First-principles data

PET-OMat-S (machine-learned potential) predicts that Mg3ZnO4 (R-3m) has an energy relative to the Pm-3m phase of 3.36 meV atom⁻¹.

MS0 predicts that rhombohedral In4AlN2Sb3 (No. 160) (remark: doubtful) has a DOS within ~0.2 eV of EF of 0.177 states/eV per atom.

r²SCAN predicts that orthorhombic TaNbMo8 (No. 65) has an E_form of -0.1 eV/atom.

HSE06 gives rhombohedral Zn4SSe2Te (No. 160) a DOS within ~0.2 eV of EF of 0.128 states/eV per atom.

When unstrained Ba3Lu4O9 (R3) is measured, the band gap is 5.64 eV (powder, diffuse reflectance). DSH gives rhombohedral Ba3Lu4O9 (No. 155) (+5.4% shear strain between [11-20] and [1-100]) a computed smallest valence-to-conduction band gap at the same k-point of 6.008 eV.

HSE06 predicts that monoclinic CdHg2ZnTeS3 (No. 8) has a computed band gap of 0.5 eV.

r2SCAN+rVV10 gives trigonal Cd2MnI6 (No. 162) an atomic volume of 35 Å3/atom.

HSE06 gives tetragonal Ca3Cd2Al (No. 123) a DOS within ~0.2 eV of EF of 0.477 states/eV per atom.

GFN1-xTB (tight binding) predicts that orthorhombic Al4As3Sb (No. 25) (at 6 GPa) has an atomic volume of 21 Å3/atom.

r²SCAN gives rhombohedral Be3CdSe2Te2 (No. 160) an electron effective mass of 0.22 m_e.

r2SCANh gives monoclinic Sc2InYN4 (No. 12) a computed smallest valence-to-conduction band gap at the same k-point of 2.265 eV.

HSE06 gives tetragonal Nb2Ni2GeSi (No. 99) a computed band gap of 0.0 eV.